First-principles data

At the rSCAN level, ordered Ba0.5Sr0.5TaO3 (P4/mmm) (remark: doubtful: it includes the strain energy of another functional's geometry) shows a formation energy per atom of -3.16 eV atom⁻¹.
At the GGA-PBEsol level, Mg1 O5 Si1 Sn1 (Amm2) shows an effective mass of electrons of 0.36 m_0.
At the MACE-MPA-0 (machine-learned potential) level, LaTaO4 (lanthanum tantalate) (P-4m2) shows a volume of 12.6 Å³ per atom. Experiment gives LaTaO4 (Cmc21) a volume of 13.63 Å³/atom (diffraction).
At the GGA-PBE level, Cr1 Si3 V3 (C2/m) shows a maximum atom-resolved spin moment of 0.000 μB.